Computed values

According to DFT (PBEsol), FeCoMnNi (space group Pmmm) (+1% uniaxial strain along [100]) has a lattice parameter a of 3.488 Å, a lattice parameter b of 3.445 Å, a c-axis length of 3.463 Å, a mass per unit volume of 9.117 g/cm3, a nearest-neighbor distance averaged over all atoms of 2.442 Å and a distance from cobalt to the closest atom in its first coordination shell of 2.442 Å.
At the DFT (PBEsol) level, trigonal ScLuAl2O6 (space group #164) (external pressure of 5 GPa) shows a lattice parameter a of 3.261 Å, a c-axis length of 11.36 Å, a mass per unit volume of 5.870 g/cm3, a nearest-neighbor distance averaged over all atoms of 1.903 Å and a mean bond length between the Sc site and its 6 nearest neighbours of 2.116 Å.
At the DFT (PBEsol) level, orthorhombic Fe3CoNi (space group #42) shows a lattice parameter a of 2.840 Å, a lattice parameter b of 3.928 Å, a c-axis length of 19.55 Å, a mass per unit volume of 8.686 g/cm3, a nearest-neighbor distance averaged over all atoms of 2.411 Å and a distance from cobalt to the closest atom in its first coordination shell of 2.410 Å.
According to rev-vdW-DF2, orthorhombic In2B3As5 (space group #42) (external pressure of 0.5 GPa) (remark: doubtful) has a lattice parameter a of 5.842 Å, a lattice parameter b of 18.84 Å and a nearest-neighbor distance averaged over all atoms of 2.137 Å.
According to DFT (PBE), cubic HfCoSi (space group #216) (external pressure of 16 GPa) has a lattice parameter a of 5.621 Å, a mass per unit volume of 9.932 g/cm3, a nearest-neighbor distance averaged over all atoms of 2.434 Å and a mean bond length between the Co site and its 8 nearest neighbours of 2.434 Å.
According to DFT (PBE), tetragonal RbCuAlN2 (space group #115) has a lattice parameter a of 3.681 Å, a c-axis length of 6.337 Å, a mass per unit volume of 3.945 g/cm3 and a nearest-neighbor distance averaged over all atoms of 2.197 Å.
At the DFT (PBE) level, rhombohedral CdMnTi2O6 (space group #146) shows a lattice parameter a of 5.232 Å, a c-axis length of 14.64 Å, a mass per unit volume of 5.155 g/cm3 and a nearest-neighbor distance averaged over all atoms of 1.948 Å.
At the PBE+D3(BJ) level, monoclinic ordered TaWS2.5Se1.5 (space group #8) (+4.5% biaxial strain parallel to (100)) shows a lattice parameter a of 24.94 Å, a lattice parameter b of 3.428 Å, a c-axis length of 5.936 Å, a mass per unit volume of 7.586 g/cm3, a nearest-neighbor distance averaged over all atoms of 2.482 Å and a distance from tantalum to the closest atom in its first coordination shell of 2.478 Å.
At the rev-vdW-DF2 level, trigonal TiMoSeTe3 (space group #156) shows a lattice parameter a of 3.546 Å, a c-axis length of 13.76 Å, a mass per unit volume of 6.710 g/cm3, a nearest-neighbor distance averaged over all atoms of 2.698 Å, a distance from selenium to the closest atom in its first coordination shell of 2.581 Å and a longest Se–X distance (X = first-shell neighbor) of 2.581 Å.
At the PBE+D3(BJ) level, 1T-hafnium disulphide (ε_[1-100] = +2%, uniaxial) shows a lattice parameter a of 3.649 Å, a c-axis length of 5.736 Å, a mass per unit volume of 6.162 g/cm3, a nearest-neighbor distance averaged over all atoms of 2.537 Å, a distance from hafnium to the closest atom in its first coordination shell of 2.537 Å and a longest Hf–X distance (X = first-shell neighbor) of 2.553 Å. Experimentally, unstrained HfS2 (P-3m1) has a = 3.635, c = 5.856 Å. Experimentally, unstrained HfS2 (hexagonal, P-3m1) has a density of 6 g/cm³.
According to DFT (PBE), orthorhombic MgZnGeO4 (space group #24) (ε_[010] = +2.4%, uniaxial) has a lattice parameter a of 6.733 Å, a lattice parameter b of 7.310 Å, a c-axis length of 7.188 Å, a mass per unit volume of 4.249 g/cm3, a nearest-neighbor distance averaged over all atoms of 1.842 Å and a distance from magnesium to the closest atom in its first coordination shell of 1.983 Å.
At the r2SCAN meta-GGA level, trigonal ordered InP0.5Sb0.5 (space group #156) (P3m1 ordering, 25% unlike pairs) shows a lattice parameter a of 4.395 Å, a c-axis length of 14.50 Å, a mass per unit volume of 5.235 g/cm3 and a nearest-neighbor distance averaged over all atoms of 2.653 Å.
At the DFT (PBEsol) level, rhombohedral ordered MgSn0.5Ge0.5O3 (space group #146) (ε_[1-100] = +0.8%, uniaxial) shows a lattice parameter a of 5.158 Å, a c-axis length of 13.83 Å, a mass per unit volume of 5.281 g/cm3, a nearest-neighbor distance averaged over all atoms of 1.958 Å, a distance from germanium to the closest atom in its first coordination shell of 1.878 Å and a longest Ge–X distance (X = first-shell neighbor) of 1.987 Å.
According to DFT (PBE), Pd3AgCu2Sn2 (space group Pm) (+1.6% biaxial strain in the (001) plane) has a lattice parameter a of 5.100 Å, a lattice parameter b of 4.630 Å, a c-axis length of 5.621 Å, a mass per unit volume of 9.904 g/cm3, a nearest-neighbor distance averaged over all atoms of 2.741 Å and a longest Cu–X distance (X = first-shell neighbor) of 3.324 Å.
At the DFT-LDA level, cubic LAO (space group #221) (external pressure of 6 GPa) shows a lattice parameter a of 3.713 Å, a mass per unit volume of 6.939 g/cm3, a nearest-neighbor distance averaged over all atoms of 2.010 Å, a distance from lanthanum to the closest atom in its first coordination shell of 2.625 Å, a longest La–X distance (X = first-shell neighbor) of 2.625 Å and a relative change in volume ΔV/V_0 of -2.512 %. When LaAlO3 (cubic, Pm-3m) at ambient pressure is measured, a = 3.792 Å (cubic cell). When LaAlO3 (perovskite, R-3c) at ambient pressure is measured, the density is 6.532 g/cm³ (from unit-cell volume).
At the DFT (PBEsol) level, tetragonal LN (LiNbO3) (space group #99) shows a lattice parameter a of 3.899 Å, a c-axis length of 4.088 Å, a mass per unit volume of 3.950 g/cm3 and a nearest-neighbor distance averaged over all atoms of 1.924 Å. Measurements on LiNbO3 (R3c) find a density of 4.64 g/cm³ (298 K).
At the DFT (PBE) level, IrPt2NiSi4 (space group Pm) (-0.75% biaxial strain in the (100) plane) shows a lattice parameter a of 5.472 Å, a lattice parameter b of 3.510 Å, a c-axis length of 5.948 Å, a mass per unit volume of 10.95 g/cm3, a nearest-neighbor distance averaged over all atoms of 2.389 Å and a distance from silicon to the closest atom in its first coordination shell of 2.363 Å.
According to DFT (PBE), tetragonal calcium diazenide (CaN2) (space group #139) has a lattice parameter a of 3.620 Å, a c-axis length of 5.973 Å, a mass per unit volume of 2.889 g/cm3 and a nearest-neighbor distance averaged over all atoms of 1.624 Å. Experiment gives it a = 3.575, c = 5.984 Å (298 K, powder X-ray diffraction).
According to DFT (PBEsol), alpha-gallium(III) oxide (space group #167) (external pressure of 15 GPa) has a lattice parameter a of 4.920 Å, a c-axis length of 13.12 Å, a mass per unit volume of 6.793 g/cm3, a nearest-neighbor distance averaged over all atoms of 1.894 Å and a mean bond length between the Ga site and its 6 nearest neighbours of 1.967 Å. Measurements on Ga2O3 (alpha, R-3c) at ambient pressure find a density of 6.44 g/cm³. Measurements on Ga2O3 (α (corundum), R-3c) at ambient pressure find a = 4.982, c = 13.433 Å.
According to DFT (PBEsol), hexagonal Au2AlSn (space group #187) (ε_[0001] = -0.75%, uniaxial) has a lattice parameter a of 4.109 Å, a c-axis length of 5.530 Å, a mass per unit volume of 11.08 g/cm3, a nearest-neighbor distance averaged over all atoms of 2.702 Å, a distance from tin to the closest atom in its first coordination shell of 2.774 Å and a longest Sn–X distance (X = first-shell neighbor) of 2.774 Å.
According to DFT (PBEsol), NbSi3C2Ge2 (space group Amm2) (at 2.5 GPa) has a lattice parameter a of 3.649 Å, a lattice parameter b of 6.077 Å, a c-axis length of 11.03 Å, a mass per unit volume of 4.704 g/cm3, a nearest-neighbor distance averaged over all atoms of 2.023 Å and a distance from germanium to the closest atom in its first coordination shell of 2.376 Å.
At the DFT (PBE) level, τ-Mo2Co21B6 shows a lattice parameter a of 10.44 Å. In the lab, Mo2Co21B6 (Fm-3m) shows a = 10.505 Å (Cr23C6 type (tau)).
At the DFT (PBE) level, Gd3AlC (space group Pm-3m) shows a lattice parameter a of 4.938 Å, a mass per unit volume of 7.044 g/cm3, a nearest-neighbor distance averaged over all atoms of 2.674 Å, a distance from carbon to the closest atom in its first coordination shell of 2.469 Å and a longest C–X distance (X = first-shell neighbor) of 2.469 Å.
According to DFT (PBEsol), tetragonal ordered TiTa0.5Nb0.5Ru2 (space group #123) (+0.8% biaxial strain parallel to (001)) has a lattice parameter a of 3.085 Å, a c-axis length of 12.50 Å, a mass per unit volume of 10.80 g/cm3, a nearest-neighbor distance averaged over all atoms of 2.658 Å, a distance from titanium to the closest atom in its first coordination shell of 2.621 Å and a longest Ti–X distance (X = first-shell neighbor) of 2.667 Å.